Simulation summary

* Zr₃WN₆ (Ia3̄): HSE06 calculated band gap 1.9 eV
* MnP-type NiSi (Pnma): the RPA on formation and cohesion (on r2SCAN's orbitals) cohesive energy by the RPA 4.75 eV per atom, formation energy by the RPA -0.385 eV per atom; vs observed: formation enthalpy = -86.3 kJ/mol
* Zr₅S₂ (C2/c): r²SCAN density 6.28 g/cm³, energy above competing phases 58 meV/atom, cohesive energy 5.92 eV/atom, states at Fermi level 0.56 per eV per atom
* ScNi₄Si (Cmmm): r²SCAN volume 12 Å³/atom
* InSb₃Se₆ (P2₁/m): r2SCAN+rVV10 shear modulus 17 GPa, Young's modulus 42 GPa
* MnPdO4 (Cmmm): r2SCAN+U calculated band gap 0.0 eV
* Ba₂Mg₃H₁₀ (C2/m): diffusion Monte Carlo on cohesion (with LDA's fixed nodes) cohesive energy by diffusion Monte Carlo 2.58 eV per atom
* LiZnN (F4̄3m): r²SCAN shear modulus 95 GPa, Young's modulus 229 GPa
* Mn₂Co₃Si (Cmmm), (132) surface plane: r²SCAN surface energy 2.3 J/m2
* Mg₅TeSe₄ (Immm): HSE06 calculated band gap 1.6 eV
* CaMgPd (Pnma), (112) surface plane: r²SCAN surface energy 0.8 J/m2
* Pb₄Se₃S (P4/mmm), (111) surface plane: r2SCAN+rVV10 surface energy 0.4 J/m2
* MoRu (Cmmm): r²SCAN bulk modulus 294 GPa
* MgW2O6 (Pmn21): r2SCAN+U shear modulus 82 GPa, Young's modulus 206 GPa
* Th2Zn17-type Y₂Fe₁₇: r²SCAN shear modulus 73 GPa, Young's modulus 187 GPa
* rock-salt CaO: derived from r2SCAN and from diffusion Monte Carlo on cohesion (with LDA's fixed nodes) cohesive energy per volume by diffusion Monte Carlo 0.399 eV/Å³